Computed values

HSE06@PBE run on W2Mo2S3Se5 (space group P3m1), -0.8% (0001) biaxial strain finished: calculated smallest direct gap = 1.745 eV
PBE+D3(BJ) run on InGaSe2 (space group P63mc), -1% biaxial strain in the (0001) plane finished: average volume per atom = 26.4 Å3/atom
SevenNet-l3i5 (machine-learned potential) run on ordered Sc0.75Al0.25N (space group Pm-3m) finished: average volume per atom = 10.9 Å3/atom
PBE+D3 run on cubic cesium cadmium chloride, +1% (001) biaxial strain finished: average volume per atom = 30.2 Å3/atom [experiment: unstrained CsCdCl3 (Pm-3m): volume 28.12 Å³/atom (diffraction)]